DFT results

At the HSE06 level, CsInCl₃ [I4/m] shows a V/N of 33.4 Å^3/atom.
In the lab, CeMoO4Cl (Pc) shows a volume of 15.71 Å³/atom (297 K, diffraction). According to PBE+D3, CeMoO₄Cl [Pc] has a V/N of 15.4 Å^3/atom.
In the lab, PtSn (P63/mmc) shows a volume of 19.81 Å³/atom (diffraction). At the PBEsol level, hexagonal PtSn shows a V/N of 20.0 Å^3/atom.
Experimentally, Pd3P2S8 (P-3m1) has a volume of 22.54 Å³/atom (diffraction). At the HSE06 level, Pd₃P₂S₈ [P-3m1] shows a V/N of 26.1 Å^3/atom.
Experimentally, Tl6SeI4 (P4/mnc) has a volume of 37.04 Å³/atom (diffraction). At the vdW-DF2 level, Tl₆SeI₄ [P4/mnc] shows a V/N of 43.9 Å^3/atom.
As measured, PtGe (Pnma) has a volume of 16.08 Å³/atom (diffraction). At the PET-OMATPES (a learned potential that was trained on r2SCAN), at its own relaxed structure and not DFT's level, MnP-type PtGe [Pnma] shows a V/N of 16.4 Å^3/atom.
In the lab, BaTi5O11 (P21/c) shows a volume of 11.77 Å³/atom (diffraction). According to HSE06, BaTi₅O₁₁ [P2₁/c] has a V/N of 11.8 Å^3/atom.
Measurements on Ru2Si3 (Pbcn) find a volume of 13.45 Å³/atom (diffraction). At the revTPSS level, Ru2Si3 [Pbcn] shows a V/N of 13.6 Å^3/atom.
When Pb2O3 (P21/c) is measured, the volume is 15.28 Å³/atom (diffraction). According to HSE06, Pb₂O₃ [P2₁/c] has a V/N of 15.5 Å^3/atom.
At the LDA level, Sc₅Ge₃ [P6₃/mcm] shows a V/N of 18.9 Å^3/atom.
Experiment gives Sb2S3 (Pnma) a volume of 24.38 Å³/atom (293 K, diffraction). At the optB88-vdW level, stibnite Sb2S3 [Pnma] shows a V/N of 25.1 Å^3/atom.
Measurements on WOCl4 (I4) find a volume of 23.94 Å³/atom (diffraction). At the PET-MAD (a learned potential that was trained on r2SCAN), at its own relaxed structure and not DFT's level, WOCl4 [I4] shows a V/N of 25.3 Å^3/atom.
Measurements on Cu2SnS3 (Cc) find a volume of 20.11 Å³/atom (diffraction). According to vdW-DF-cx, monoclinic Cu₂SnS₃ has a V/N of 19.8 Å^3/atom.
Measurements on ZrSiO4 (I41/amd) find a volume of 10.95 Å³/atom (diffraction). At the BLYP level, ZrSiO4 [I41/amd] shows a V/N of 11.4 Å^3/atom.
In experiments on KV4O10 (Cmcm), the volume is 13.26 Å³/atom (diffraction). At the HSE06+D3 level, KV₄O₁₀ [Cmcm] shows a V/N of 12.8 Å^3/atom.
Experimentally, KAg2SbS3 (P-1) has a volume of 24.70 Å³/atom (293 K, diffraction). According to AM05, KAg₂SbS₃ [P-1] has a V/N of 24.6 Å^3/atom.